Simulation summary

With DFT-LDA, we obtain for SrMoSe3 in Pm-3m a density of states N(E) averaged over approximately E_F ± 0.2 eV of 0.742 states/eV per atom.
Calculations on BSe in R-3m, No. 166 (at 1 GPa) with DFT-LDA yield an average electron effective mass of 0.33 m_e.
Calculations on a sheet of NbSe2Cl2 (-1% uniaxial strain in its plane, at right angles to a shortest lattice vector) with r²SCAN yield an electron affinity (EA) of 4.10 eV.
Calculations on Y2Cu2Ga in Cmmm, No. 65 with SevenNet-0 (machine-learned potential) yield a G_Hill of 17.60 GPa, an isotropic Young's modulus in the Voigt–Reuss–Hill (VRH) scheme of 48.54 GPa, a ν_H of 0.379, an isotropic aggregate V_P of 3.823 km/s, a S-wave velocity of the polycrystalline material of 1.688 km/s and a Debye temperature from elastic constants of 208.5 K.
With MS-PBEl, we obtain for Ti3Mo4 in I4/mmm, No. 139 (-0.8% biaxial strain in the (001) plane) a density of states N(E) averaged over approximately E_F ± 0.2 eV of 1.010 states/eV per atom.
Calculations on ordered Sn0.5Ge2Si0.5N4 in I-4, No. 82 with PET-OMat-S (machine-learned potential) yield an E_form of -0.11 eV/atom.
Calculations on Cs2SiF6 in Fm-3m with GGA-PBEsol yield a static relative permittivity of 5.4.
With DFT-LDA, we obtain for ordered In0.75Al0.25As in P1, No. 1 a theoretical band gap of 0.00 eV.
Experiment gives C10H4N4S4 (P21/c) an optical gap of 2.61 eV (powder, diffuse reflectance). Calculations on C10H4N4S4 in P21/c, No. 14 with SCAN+rVV10 yield a theoretical lowest direct bandgap of 1.692 eV.
Calculations on PbH3Br in Cmc21, No. 36 (at 7.5 GPa) with DD-r2SCANH yield a theoretical band gap of 4.30 eV.
With DFT-LDA, we obtain for VCu in P4/mmm, No. 123 (on the lattice of VPt) a theoretical band gap of 0.00 eV.
Calculations on HfCr6P4 in P-6m2, No. 187 with DFT-LDA (remark: doubtful: it includes the strain energy of another functional's geometry) yield an E_form of -0.65 eV/atom.